Calculated properties

Task: estimate the PBE+D3(BJ) result for TaIrS4 in Pmn21, orthorhombic (+1.6% (001) biaxial strain).
Answer: volume 19.0 Å³/atom

Q: What does PET-OMat-S (machine-learned potential) give for PdNi3GeSi3 in Pm, monoclinic (uniaxial strain ∥ [010]: +2%)?
A: The volume is 13.3 Å³/atom.

Task: estimate the PET-OMat-S (machine-learned potential) result for S in P3121.
Answer: lowest ω_opt(Γ) (< 0 if imaginary) 29.63 cm⁻¹

Q: What does DFT (PBEsol) give for Co3Cu in P-3m1 (+0.75% biaxial strain in the (11-20) plane)?
A: The N(E) within ~0.2 eV of E_F is 0.777 states/eV per atom, the spin polarization near the Fermi level is -57.85 %, the maximum local spin moment is 1.572 μB, the energy difference ΔE with respect to the unstrained lattice is 1.490 meV per atom and the direction-averaged in-plane stress σ_ip (positive for tension) is 2.953 GPa.

Task: estimate the DFT (PBEsol) result for LaScSb in I4/mmm, tetragonal.
Answer: volume 27.6 Å³/atom

Q: What does DFT (PBE) give for In3GaN2As2 in P3m1, trigonal?
A: The volume is 21.4 Å³/atom.

Q: What does DFT (PBE) give for CoFeF4 in Cmmm?
A: The ρ_calc is 4.301 g/cm3, the ⟨d_NN⟩ is 2.026 Å, the cell length a is 6.690 Å, the b is 6.782 Å, the c-axis length is 3.247 Å and the ⟨d_NN⟩ (Fe site, 6-fold coordination) is 2.076 Å.

Q: What does r2SCAN meta-GGA give for NiBi in Fm-3m, cubic?
A: The volume is 19.8 Å³/atom.

Q: What does DFT (PBEsol) give for In2NAs in I-42d, tetragonal?
A: The ρ_calc is 6.368 g/cm3, the ⟨d_NN⟩ is 2.293 Å, the cell length a is 5.566 Å, the c-axis length is 10.72 Å and the ⟨d_NN⟩ (N site, 4-fold coordination) is 2.185 Å.

Task: estimate the PET-OMat-S (machine-learned potential) result for PbZnSSe in P-6m2 (remark: doubtful: it includes the strain energy of another functional's geometry).
Answer: ΔE_f -0.41 eV atom⁻¹

Task: estimate the DFT (PBE) result for a 2D slab of ZrPtS4 (+1% in-plane uniaxial strain perpendicular to the shortest lattice vector).
Answer: electron affinity (EA) 5.29 eV

Q: What does DFT (PBEsol) give for TaNb2VO10 in P-4, tetragonal?
A: The cell length a is 6.860 Å, the c-axis length is 4.048 Å, the ρ_calc is 5.035 g/cm3 and the ⟨d_NN⟩ is 1.783 Å.

Q: What does DFT (PBEsol) give for InGaScAlO6 in R3, rhombohedral?
A: The calculated VBM–CBM gap is 3.20 eV.

Task: estimate the DFT (PBE) result for In6SbAs2P3 in P31m, trigonal (-2% (0001) biaxial strain).
Answer: energy difference ΔE with respect to the unstrained lattice 8.270 meV per atom and direction-averaged in-plane stress σ_ip (positive for tension) -2.345 GPa

Task: estimate the SevenNet-l3i5 (machine-learned potential) result for hexagonal-diamond Ge in P63/mmc.
Answer: volume 23.9 Å³/atom
Experimentally, Ge (Fd-3m) has a volume of 22.64 Å³/atom (298 K, diffraction).

Q: What does PET-OMAD-S (machine-learned potential) give for Ti4CdAlC2 in P-6m2 (+1.6% biaxial strain in the (10-10) plane)?
A: The energy difference ΔE with respect to the unstrained lattice is 5.470 meV per atom and the direction-averaged in-plane stress σ_ip (positive for tension) is 3.802 GPa.

Task: estimate the HSE03 result for rhombohedral BaTiO3.
Answer: calculated VBM–CBM gap 3.51 eV
Experiment gives BaTiO3 (tetragonal perovskite) a band gap of 3.2 eV (approximate value).

Task: estimate the DFT-LDA result for Sc2BN3 in C2/m.
Answer: ⟨d_NN⟩ (B site, 6-fold coordination) 1.940 Å

Task: estimate the rev-vdW-DF2 result for 1T-SnSe2 (-3% (0001) biaxial strain).
Answer: energy difference ΔE with respect to the unstrained lattice 16.71 meV per atom and direction-averaged in-plane stress σ_ip (positive for tension) -3.495 GPa

Task: estimate the DFT (PBE) result for anatase-type ZrO2 in I41/amd.
Answer: calculated VBM–CBM gap 3.98 eV
Experimentally, ZrO2 (phase not stated) has a band gap of 5.8 eV.

Task: estimate the PET-OMat-S (machine-learned potential) result for La2AuAgSb4 in P-4m2, tetragonal (remark: without LO-TO splitting).
Answer: highest Γ-point phonon frequency 146 cm⁻¹

Task: estimate the MS2 result for PbTiI6 in R3, rhombohedral.
Answer: calculated VBM–CBM gap 1.08 eV

Q: What does HSE06 hybrid DFT give for InBP2 in P-4m2, tetragonal (+2% (001) biaxial strain)?
A: The calculated min. direct gap is 1.196 eV.

Task: estimate the r2SCAN+D4 result for KLaNBr in R3m, rhombohedral.
Answer: effective mass of electrons 0.47 m_0

Q: What does PET-OMat-S (machine-learned potential) give for Na4PtPdC4 in P-3m1?
A: The volume is 18.6 Å³/atom.

Task: estimate the r2SCAN meta-GGA result for K2NiF4-type Sr2HfO4.
Answer: lowest ω_opt(Γ) (< 0 if imaginary) 74.88 cm⁻¹

Q: What does HSE06 hybrid DFT give for PbV2O6 in C2/m, monoclinic (+1% (001) biaxial strain)?
A: The calculated VBM–CBM gap is 3.33 eV.
When unstrained PbV2O6 (Pnma) is measured, the band gap is 2.6 eV.

Task: estimate the r2SCAN meta-GGA result for ScInN2 in R-3m, rhombohedral (remark: doubtful: it includes the strain energy of another functional's geometry).
Answer: ΔE_f -1.03 eV atom⁻¹

Q: What does rSCAN give for a 2D slab of HfSSe?
A: The calculated min. direct gap is 1.888 eV.

Q: What does optB86b-vdW give for TiNi in P4/nmm, tetragonal (+1% (001) biaxial strain)?
A: The total DOS at the Fermi energy is 1.206 states/eV per atom, the ⟨v_F⟩ is 2.059 10⁵ m/s, the energy difference ΔE with respect to the unstrained lattice is 1.772 meV per atom and the direction-averaged in-plane stress σ_ip (positive for tension) is 2.087 GPa.

Task: estimate the DFT-LDA result for Li2AgAl in F-43m (on the lattice of Li2AgSn).
Answer: N(E) within ~0.2 eV of E_F 0.351 states/eV per atom and ⟨v_F⟩ 9.470 10⁵ m/s

Task: estimate the DFT (PBEsol) result for LiInTe2 in Fd-3m, cubic.
Answer: ΔE_f -0.51 eV atom⁻¹